Relaxed structures from a DFT study of Br on Te's site in ZnTe (F-43m)

They can include metastable forms and reference structures, such as a clean host or a free molecule. Learned potentials proposed many of the starting structures, and made any amorphous part.

A periodic cell (BrTe63Zn64, charge -1), relaxed in r2SCAN+rVV10:
128
Lattice="-12.1628 0 12.1628 0 12.1628 12.1628 -12.1628 12.1628 0" pbc="T T T"
Zn -0.549 1.008 1.068
Zn -0.386 2.697 2.723
Zn -12.165 9.148 3.021
Zn -6.084 9.105 3.032
Zn -3.097 6.145 3.056
Te -10.644 10.712 4.514
Te -4.587 4.579 4.579
Te -7.628 7.615 4.562
Te -13.845 13.65 4.7
Zn -12.16 6.078 6.092
Zn -6.114 6.098 6.088
Zn -9.15 9.168 6.06
Zn -12.195 12.186 6.082
Zn -3.121 3.059 6.162
Te -7.621 4.561 7.609
Te -10.633 7.606 7.605
Te -4.563 7.599 7.603
Te -13.687 10.618 7.594
Te -7.597 10.643 7.604
Te -16.773 13.651 7.622
Te -10.645 13.676 7.597
Te -13.689 16.719 7.604
Zn -6.093 3.029 9.111
Zn -12.173 9.117 9.119
Zn -6.069 9.131 9.13
Zn -15.206 12.149 9.11
Zn -9.122 12.168 9.121
Zn -12.17 15.198 9.114
Zn -6.122 15.191 9.075
Zn -15.192 18.254 9.128
Zn -12.156 3.006 9.165
Zn -9.138 6.069 9.152
Te -19.729 13.606 10.55
Te -13.685 7.585 10.625
Te -7.596 7.601 10.648
Te -16.719 10.609 10.618
Te -10.641 10.632 10.638
Te -13.687 13.67 10.639
Te -7.602 13.674 10.647
Te -16.728 16.715 10.632
Te -10.651 16.719 10.641
Te -13.68 19.776 10.64
Te -10.631 4.521 10.703
Te -4.556 10.645 10.655
Zn -21.028 15.265 12.045
Zn -18.241 12.136 12.142
Zn -6.122 18.252 12.139
Zn -12.182 6.085 12.181
Zn -15.204 9.105 12.152
Zn -9.121 9.119 12.17
Zn -12.164 12.155 12.16
Zn -6.057 12.179 12.188
Zn -15.208 15.198 12.159
Zn -9.127 15.204 12.158
Zn -18.201 18.274 12.163
Zn -12.175 18.255 12.159
Zn -15.168 21.322 12.185
Br -22.069 13.521 13.506
Te -19.728 10.54 13.613
Te -13.813 4.681 13.651
Te -16.76 7.607 13.66
Te -10.64 7.591 13.686
Te -13.683 10.628 13.677
Te -7.604 10.639 13.684
Te -16.723 13.658 13.668
Te -10.647 13.677 13.685
Te -4.522 13.684 13.693
Te -19.696 16.748 13.703
Te -13.688 16.717 13.682
Te -7.608 16.718 13.688
Te -16.699 19.778 13.694
Te -10.648 19.768 13.672
Te -13.679 22.84 13.708
Zn -12.168 9.108 15.205
Zn -21.042 12.056 15.247
Zn -15.202 12.153 15.201
Zn -9.129 12.152 15.211
Zn -18.196 15.195 15.209
Zn -12.171 15.201 15.206
Zn -6.064 15.193 15.194
Zn -21.385 18.127 15.207
Zn -15.184 18.256 15.214
Zn -9.137 18.253 15.19
Zn -18.308 21.22 15.208
Zn -15.254 24.241 15.279
Te -22.978 16.478 16.495
Te -13.68 7.59 16.728
Te -16.718 10.621 16.72
Te -10.65 10.629 16.73
Te -13.684 13.671 16.726
Te -7.609 13.683 16.724
Te -16.697 16.72 16.739
Te -10.647 16.719 16.725
Te -19.83 19.678 16.696
Te -13.66 19.771 16.733
Te -19.698 13.686 16.759
Te -16.818 22.738 16.757
Zn -21.375 15.203 18.141
Zn -24.296 18.104 18.12
Zn -18.273 18.22 18.236
Zn -21.312 21.227 18.237
Zn -15.22 21.269 18.241
Zn -15.185 9.118 18.254
Zn -6.142 12.133 18.27
Zn -18.192 12.152 18.277
Zn -12.173 12.151 18.263
Zn -15.179 15.201 18.268
Zn -9.137 15.189 18.254
Te -19.82 16.677 19.7
Te -22.851 19.679 19.7
Te -13.675 10.622 19.785
Te -16.685 13.671 19.793
Te -10.644 13.664 19.774
Te -13.655 16.711 19.79
Te -16.74 19.734 19.75
Te -19.819 22.753 19.766
Zn -21.303 18.222 21.241
Zn -15.147 12.171 21.342
Zn -15.217 18.228 21.275
Zn -24.247 21.293 21.307
Zn -18.268 21.257 21.266
Zn -21.395 24.195 21.327
Te -16.795 16.731 22.757
Te -19.808 19.747 22.769
Te -13.64 13.669 22.869
Te -22.958 22.889 22.9
Zn -15.219 15.253 24.247
Zn -21.387 21.318 24.197

A periodic cell (BrTe26Zn27, net moment 1 μB), relaxed in r2SCAN+rVV10:
54
Lattice="9.1221 0 -9.1221 0 9.1221 -9.1221 9.1221 9.1221 0" pbc="T T T"
Br 10.663 10.583 -16.745
Te 13.674 13.683 -16.721
Te 16.727 16.738 -16.709
Zn 15.209 12.178 -15.211
Te 10.627 7.615 -13.685
Te 7.602 10.648 -13.683
Te 13.674 10.656 -13.687
Te 10.64 13.681 -13.691
Te 16.724 13.686 -13.685
Te 13.679 16.722 -13.683
Zn 6.081 6.093 -12.16
Zn 12.153 6.09 -12.174
Zn 9.111 9.144 -12.155
Zn 15.203 9.126 -12.16
Zn 12.15 12.182 -12.153
Te 10.635 4.562 -10.637
Te 7.6 7.598 -10.644
Te 13.682 7.599 -10.647
Te 4.558 10.641 -10.639
Te 10.639 10.643 -10.638
Te 16.727 10.659 -10.638
Te 7.593 13.684 -10.65
Te 13.678 13.684 -10.64
Te 10.653 16.731 -10.641
Zn 6.077 3.062 -9.107
Zn 3.04 6.086 -9.114
Zn 9.121 6.096 -9.119
Zn 15.213 6.096 -9.12
Zn 6.087 9.137 -9.129
Zn 12.167 9.132 -9.124
Zn 9.115 12.179 -9.126
Te 7.609 4.559 -7.601
Te 4.557 7.608 -7.61
Te 10.64 7.609 -7.603
Te 7.603 10.642 -7.603
Te 13.681 10.643 -7.603
Te 10.64 13.679 -7.603
Zn 6.074 0.026 -6.066
Zn 9.099 3.04 -6.069
Zn 3.046 3.057 -6.075
Zn 0.007 6.088 -6.082
Zn 6.075 6.087 -6.089
Zn 12.159 6.099 -6.081
Zn 3.067 9.084 -6.053
Zn 9.118 9.13 -6.078
Te 4.562 4.564 -4.562
Te 7.594 7.599 -4.558
Te 10.639 10.641 -4.567
Zn 3.051 0.023 -3.047
Zn 6.076 3.03 -3.046
Zn 0.013 3.059 -3.046
Zn 9.119 6.092 -3.036
Zn 3.067 3.058 -0.035
Zn 9.084 9.084 -0.036

A periodic cell (BrTe26Zn27, charge +1), relaxed in HSE06:
54
Lattice="9.1221 0 -9.1221 0 9.1221 -9.1221 9.1221 9.1221 0" pbc="T T T"
Br 10.645 10.602 -16.738
Te 13.691 13.683 -16.699
Te 16.73 16.722 -16.709
Te 10.624 7.598 -13.687
Te 7.598 10.62 -13.681
Te 13.688 10.663 -13.682
Te 10.674 13.689 -13.673
Te 16.725 13.689 -13.682
Te 13.689 16.727 -13.682
Zn 6.085 6.092 -12.163
Zn 9.133 9.133 -12.144
Zn 12.165 12.161 -12.136
Te 10.619 4.559 -10.65
Te 7.601 7.603 -10.646
Te 13.68 7.6 -10.64
Te 4.562 10.62 -10.646
Te 10.644 10.639 -10.635
Te 16.726 10.657 -10.644
Te 7.604 13.675 -10.641
Te 13.687 13.688 -10.645
Te 10.661 16.72 -10.64
Zn 9.129 6.11 -9.123
Zn 6.102 9.133 -9.116
Zn 12.163 9.127 -9.12
Zn 9.123 12.165 -9.121
Zn 15.181 12.158 -9.123
Zn 12.156 15.186 -9.115
Te 7.592 4.564 -7.634
Te 4.558 7.598 -7.624
Te 10.643 7.606 -7.604
Te 7.608 10.638 -7.601
Te 13.675 10.64 -7.605
Te 10.644 13.668 -7.603
Zn 3.044 3.045 -6.08
Zn 6.079 6.089 -6.073
Zn 12.165 6.113 -6.086
Zn 9.127 9.129 -6.083
Zn 15.187 9.133 -6.093
Zn 6.109 12.165 -6.083
Zn 9.132 15.187 -6.091
Zn 9.011 3.164 -5.969
Zn 3.118 9.052 -6.008
Te 4.56 4.556 -4.564
Te 7.605 7.601 -4.568
Te 10.643 10.64 -4.571
Zn 12.156 9.131 -3.061
Zn 9.126 12.162 -3.065
Zn 6.081 3.054 -3.038
Zn 3.053 6.088 -3.043
Zn 9.11 6.091 -3.037
Zn 6.085 9.109 -3.04
Zn 3.131 3.135 -0.089
Zn 9.067 9.067 -0.062
Zn 6.087 6.089 -0.012

A periodic cell (BrTe26Zn27, net moment 1 μB), relaxed in HSE06:
54
Lattice="9.1221 0 -9.1221 0 9.1221 -9.1221 9.1221 9.1221 0" pbc="T T T"
Br 10.624 10.569 -16.741
Te 13.671 13.68 -16.73
Te 16.719 16.719 -16.715
Zn 15.205 12.178 -15.215
Te 10.629 7.608 -13.686
Te 7.606 10.639 -13.686
Te 13.675 10.656 -13.695
Te 10.644 13.683 -13.699
Te 16.725 13.68 -13.684
Te 13.684 16.724 -13.686
Zn 6.088 6.093 -12.162
Zn 9.12 9.136 -12.156
Zn 12.155 12.178 -12.164
Te 13.678 7.6 -10.651
Te 16.721 10.65 -10.65
Te 7.594 13.682 -10.653
Te 10.653 16.719 -10.651
Te 10.641 4.561 -10.633
Te 7.606 7.603 -10.642
Te 4.562 10.637 -10.642
Te 10.644 10.645 -10.643
Te 13.687 13.68 -10.647
Zn 6.085 3.054 -9.113
Zn 3.042 6.079 -9.123
Zn 9.128 6.096 -9.12
Zn 6.092 9.136 -9.128
Zn 12.17 9.133 -9.125
Zn 9.12 12.179 -9.13
Te 7.614 4.562 -7.607
Te 4.56 7.608 -7.621
Te 10.644 7.612 -7.604
Te 7.605 10.647 -7.606
Te 13.685 10.646 -7.603
Te 10.645 13.679 -7.603
Zn 6.079 0.015 -6.077
Zn 9.093 3.049 -6.064
Zn 3.05 3.055 -6.077
Zn 0.006 6.08 -6.083
Zn 6.073 6.085 -6.095
Zn 12.165 6.096 -6.086
Zn 3.062 9.083 -6.064
Zn 9.122 9.135 -6.081
Te 4.566 4.566 -4.56
Te 7.598 7.599 -4.572
Te 10.646 10.646 -4.565
Zn 3.033 6.084 -3.05
Zn 6.076 9.118 -3.053
Zn 3.049 0.015 -3.047
Zn 6.077 3.03 -3.047
Zn 0.014 3.054 -3.042
Zn 9.117 6.084 -3.046
Zn 9.07 9.064 -0.054
Zn 3.059 3.043 -0.031
Zn 6.08 6.085 -0.008

A periodic cell (BrTe26Zn27, charge -1), relaxed in HSE06 with forces of up to 0.14 eV/Å left:
54
Lattice="9.1221 0 -9.1221 0 9.1221 -9.1221 9.1221 9.1221 0" pbc="T T T"
Br 11.343 10.39 -17.023
Te 13.783 13.727 -16.69
Te 16.728 16.755 -16.649
Zn 9.153 6.11 -15.192
Zn 12.067 15.082 -15.18
Zn 15.132 18.17 -15.103
Te 10.454 13.416 -13.951
Te 10.662 7.682 -13.701
Te 13.579 16.626 -13.668
Te 7.463 10.611 -13.559
Te 13.765 10.655 -13.647
Te 16.787 13.697 -13.643
Zn 12.071 12.199 -12.287
Zn 9.29 15.105 -12.263
Zn 12.161 6.142 -12.153
Zn 15.185 15.2 -12.159
Zn 9.108 9.169 -12.138
Zn 12.084 18.143 -12.099
Te 7.624 7.574 -10.652
Te 4.601 10.578 -10.689
Te 7.64 13.713 -10.652
Te 13.593 13.675 -10.721
Te 10.698 4.559 -10.593
Te 13.708 7.627 -10.623
Te 10.661 10.656 -10.634
Te 16.789 10.654 -10.593
Te 10.483 16.747 -10.636
Zn 15.188 12.238 -9.219
Zn 3.309 12.253 -9.209
Zn 12.073 15.263 -9.248
Zn 9.147 6.104 -9.093
Zn 6.116 9.11 -9.111
Zn 12.206 9.174 -9.089
Zn 9.134 12.192 -9.116
Zn 6.165 15.273 -9.118
Zn 8.604 0.944 -8.114
Te 7.505 4.672 -7.65
Te 4.583 7.528 -7.662
Te 10.678 7.611 -7.59
Te 7.636 10.631 -7.598
Te 13.746 10.667 -7.582
Te 10.666 13.698 -7.597
Zn 8.706 2.635 -6.463
Zn 3.071 3.061 -6.081
Zn 6.082 6.137 -6.053
Zn 6.164 12.18 -6.054
Zn 3.26 9.063 -6.043
Zn 9.15 9.128 -6.049
Te 4.556 4.596 -4.535
Te 7.65 7.579 -4.537
Te 10.685 10.645 -4.545
Zn 0.052 3.037 -2.997
Zn 6.06 3.097 -2.974
Zn 6.175 9.13 -2.989

A periodic cell (BrTe26Zn27, charge +1), relaxed in DD-RSH-CAM:
54
Lattice="9.1221 0 -9.1221 0 9.1221 -9.1221 9.1221 9.1221 0" pbc="T T T"
Br 10.644 10.614 -16.733
Te 13.681 13.675 -16.7
Te 16.738 16.732 -16.711
Te 10.627 7.607 -13.696
Te 7.607 10.618 -13.689
Te 13.678 10.66 -13.69
Te 10.673 13.68 -13.683
Te 16.724 13.687 -13.683
Te 13.689 16.725 -13.683
Zn 6.085 6.091 -12.164
Zn 9.134 9.132 -12.144
Zn 12.165 12.16 -12.137
Te 10.619 4.552 -10.641
Te 7.601 7.604 -10.647
Te 13.683 7.598 -10.643
Te 4.553 10.619 -10.637
Te 10.645 10.641 -10.636
Te 16.735 10.656 -10.635
Te 7.602 13.68 -10.644
Te 13.688 13.687 -10.646
Te 10.659 16.731 -10.632
Zn 9.129 6.111 -9.121
Zn 6.103 9.132 -9.114
Zn 12.165 9.124 -9.122
Zn 9.122 12.167 -9.124
Zn 15.182 12.157 -9.124
Zn 12.156 15.186 -9.117
Te 7.602 4.555 -7.633
Te 4.549 7.607 -7.622
Te 10.644 7.605 -7.603
Te 7.61 10.641 -7.601
Te 13.676 10.64 -7.605
Te 10.643 13.671 -7.603
Zn 3.045 3.045 -6.079
Zn 6.08 6.089 -6.082
Zn 12.164 6.112 -6.086
Zn 9.124 9.125 -6.082
Zn 15.187 9.13 -6.093
Zn 6.107 12.162 -6.082
Zn 9.13 15.188 -6.09
Zn 9.029 3.146 -5.986
Zn 3.099 9.073 -6.027
Te 4.564 4.559 -4.562
Te 7.604 7.597 -4.564
Te 10.641 10.64 -4.57
Zn 12.156 9.13 -3.061
Zn 9.125 12.16 -3.064
Zn 6.081 3.045 -3.039
Zn 3.045 6.087 -3.042
Zn 9.12 6.089 -3.036
Zn 6.085 9.118 -3.04
Zn 3.116 3.12 -0.073
Zn 6.086 6.088 -0.003
Zn 9.085 9.085 -0.043

A periodic cell (BrTe26Zn27, net moment 1 μB), relaxed in DD-RSH-CAM:
54
Lattice="9.1221 0 -9.1221 0 9.1221 -9.1221 9.1221 9.1221 0" pbc="T T T"
Br 10.626 10.554 -16.739
Te 13.666 13.675 -16.734
Te 16.725 16.727 -16.718
Zn 9.113 12.148 -15.205
Zn 15.201 12.179 -15.217
Te 10.633 7.614 -13.693
Te 7.611 10.646 -13.691
Te 13.671 10.652 -13.7
Te 10.637 13.675 -13.703
Te 16.723 13.681 -13.685
Te 13.684 16.723 -13.687
Zn 9.135 3.056 -12.162
Zn 6.085 6.092 -12.163
Zn 12.152 6.086 -12.172
Zn 9.12 9.14 -12.159
Zn 6.079 12.145 -12.169
Zn 12.155 12.178 -12.169
Te 7.595 13.683 -10.655
Te 10.649 4.556 -10.631
Te 7.606 7.602 -10.643
Te 13.68 7.601 -10.649
Te 4.555 10.646 -10.638
Te 10.645 10.65 -10.645
Te 16.726 10.649 -10.646
Te 13.686 13.68 -10.648
Te 10.65 16.728 -10.646
Zn 6.087 3.055 -9.114
Zn 3.042 6.082 -9.124
Zn 9.13 6.092 -9.119
Zn 6.089 9.14 -9.13
Zn 12.168 9.133 -9.127
Zn 3.041 12.144 -9.132
Zn 9.117 12.177 -9.131
Te 7.616 4.557 -7.6
Te 4.554 7.615 -7.617
Te 10.646 7.61 -7.603
Te 7.603 10.649 -7.603
Te 13.686 10.646 -7.604
Te 10.644 13.68 -7.606
Zn 6.081 0.017 -6.075
Zn 3.049 3.053 -6.077
Zn 0.005 6.081 -6.084
Zn 6.074 6.087 -6.098
Zn 12.163 6.089 -6.086
Zn 3.055 9.096 -6.072
Zn 9.122 9.133 -6.082
Te 4.566 4.565 -4.56
Te 7.598 7.601 -4.57
Te 10.644 10.645 -4.562
Zn 6.075 9.124 -3.052
Zn 3.05 0.016 -3.046
Zn 9.122 6.085 -3.048
Zn 6.08 6.084 -0.002
Zn 9.083 9.079 -0.041

A periodic cell (BrTe26Zn27, charge -1), relaxed in DD-RSH-CAM:
54
Lattice="9.1221 0 -9.1221 0 9.1221 -9.1221 9.1221 9.1221 0" pbc="T T T"
Br 11.355 10.394 -17.02
Te 13.782 13.725 -16.69
Te 16.745 16.751 -16.668
Zn 12.065 15.079 -15.184
Zn 15.149 18.152 -15.106
Te 10.443 13.41 -13.961
Te 10.654 7.692 -13.707
Te 13.563 16.627 -13.658
Te 7.461 10.613 -13.559
Te 13.767 10.656 -13.642
Te 16.79 13.695 -13.64
Zn 12.066 12.193 -12.291
Zn 9.294 15.11 -12.255
Zn 12.143 6.142 -12.151
Zn 15.183 15.195 -12.163
Zn 9.105 9.173 -12.138
Zn 12.064 18.133 -12.083
Te 7.622 7.575 -10.658
Te 4.601 10.575 -10.699
Te 7.645 13.713 -10.652
Te 13.58 13.682 -10.724
Te 10.687 4.559 -10.585
Te 13.701 7.626 -10.626
Te 16.799 10.645 -10.595
Te 10.666 10.655 -10.63
Te 10.438 16.776 -10.601
Zn 12.058 15.274 -9.252
Zn 3.296 12.246 -9.208
Zn 15.197 12.239 -9.227
Zn 9.14 6.11 -9.089
Zn 6.108 9.105 -9.117
Zn 12.216 9.181 -9.081
Zn 9.134 12.189 -9.112
Zn 6.163 15.268 -9.125
Zn 8.637 0.942 -8.122
Te 4.578 7.524 -7.66
Te 7.506 4.673 -7.646
Te 10.682 7.62 -7.591
Te 7.628 10.627 -7.603
Te 13.777 10.668 -7.582
Te 10.674 13.696 -7.6
Zn 8.759 2.657 -6.44
Zn 3.086 3.053 -6.09
Zn 0.033 6.103 -6.076
Zn 9.148 9.13 -6.051
Zn 6.164 12.175 -6.055
Zn 6.075 6.134 -6.046
Zn 3.253 9.067 -6.044
Te 10.696 10.646 -4.555
Te 4.546 4.601 -4.531
Te 7.649 7.579 -4.537
Zn 0.055 3.029 -3.003
Zn 6.055 3.101 -2.977
Zn 6.176 9.123 -2.987

A periodic cell (BrTe26Zn27, net moment 1 μB), relaxed in DD-RSH-CAM with forces of up to 0.10 eV/Å left:
54
Lattice="9.1221 0 -9.1221 0 9.1221 -9.1221 9.1221 9.1221 0" pbc="T T T"
Br 10.698 10.608 -16.752
Te 13.685 13.691 -16.734
Te 16.734 16.743 -16.711
Zn 9.123 12.144 -15.21
Te 10.626 7.62 -13.7
Te 7.607 10.645 -13.697
Te 13.684 10.653 -13.683
Te 10.635 13.684 -13.691
Te 16.718 13.68 -13.684
Te 13.681 16.719 -13.686
Zn 6.078 6.086 -12.162
Zn 12.148 6.089 -12.182
Zn 9.104 9.135 -12.168
Zn 12.146 12.17 -12.157
Te 7.586 13.676 -10.653
Te 10.644 4.56 -10.64
Te 7.599 7.598 -10.645
Te 13.67 7.593 -10.648
Te 4.561 10.643 -10.648
Te 10.633 10.636 -10.643
Te 16.727 10.658 -10.639
Te 13.682 13.675 -10.645
Te 10.659 16.732 -10.641
Zn 6.074 3.048 -9.105
Zn 9.115 6.082 -9.124
Zn 6.083 9.133 -9.135
Zn 12.155 9.12 -9.126
Zn 9.107 12.168 -9.132
Zn 12.159 15.193 -9.118
Te 7.611 4.554 -7.599
Te 4.556 7.609 -7.62
Te 10.635 7.595 -7.606
Te 7.597 10.638 -7.606
Te 13.668 10.637 -7.603
Te 10.633 13.67 -7.605
Zn 6.075 0.017 -6.074
Zn 3.04 3.049 -6.075
Zn 6.068 6.08 -6.096
Zn 12.16 6.089 -6.084
Zn 3.064 9.099 -6.07
Zn 9.116 9.122 -6.084
Zn 6.084 12.172 -6.094
Zn 9.12 15.203 -6.085
Te 4.558 4.561 -4.56
Te 7.594 7.594 -4.572
Te 10.636 10.638 -4.567
Zn 3.05 0.015 -3.05
Zn 6.079 3.024 -3.056
Zn 0.008 3.051 -3.045
Zn 9.117 6.089 -3.034
Zn 6.082 9.114 -3.037
Zn 3.074 3.055 -0.035
Zn 6.095 6.099 -0.004
Zn 9.113 9.106 -0.019
